DFT results

monoclinic Ga4P3N (#8)
functional: PET-OMAD-S (machine-learned potential)
V/N: 17.7 Å³ per atom

cubic Ag2O (Pn-3m)
functional: PBE
V/N: 18.6 Å³ per atom
experiment: volume 17.98 Å³/atom (diffraction)

monoclinic ordered NbBr3.5Cl0.5 (#8)
functional: vdW-DF-cx
V/N: 26.7 Å³ per atom

rhombohedral ZrTa6 (#148)
functional: vdW-DF-cx
V/N: 18.3 Å³ per atom

Ta6CN2 (P-31m)
functional: r2SCAN
V/N: 13.5 Å³ per atom

orthorhombic ordered Sn0.2Si0.6Ge0.2C (#20)
functional: MACE-MPA-0 (machine-learned potential)
V/N: 11.9 Å³ per atom

rhombohedral ordered Hg0.4Zn0.6S0.8Se0.2 (#160)
functional: Stillinger-Weber (force field)
V/N: 22.4 Å³ per atom

tetragonal In2GaAs3 (#119)
functional: PET-MAD-S 1.6 (machine-learned potential)
V/N: 26.5 Å³ per atom

monoclinic ordered Hf0.5Zr0.5O2 (#4)
functional: PBEsol
V/N: 11.1 Å³ per atom

MgZnTe2 (Pmc21)
functional: PET-OMat-S (machine-learned potential)
V/N: 32.1 Å³ per atom

HfTiBr6Cl2 (P2)
functional: PET-MAD-S 1.6+D3(BJ) (machine-learned potential)
V/N: 29.9 Å³ per atom

bct C (I4/mmm)
functional: PET-OMat-S (machine-learned potential)
V/N: 6.0 Å³ per atom
experiment: C (Fd-3m): volume 5.67 Å³/atom (293 K, diffraction)

cubic CsRbKScH6 (#216)
functional: PBE
V/N: 20.0 Å³ per atom

NaBiSSe (R3m)
functional: PET-MAD-S 1.6 (machine-learned potential)
V/N: 25.5 Å³ per atom

orthorhombic Pd2PbGe (#31)
functional: PET-OMAD-S (machine-learned potential)
V/N: 18.2 Å³ per atom

In2O3 (Pbcn)
functional: MACE-MPA-0+D3(BJ) (machine-learned potential)
V/N: 12.6 Å³ per atom
experiment: In2O3 (R-3c): volume 12.61 Å³/atom (diffraction)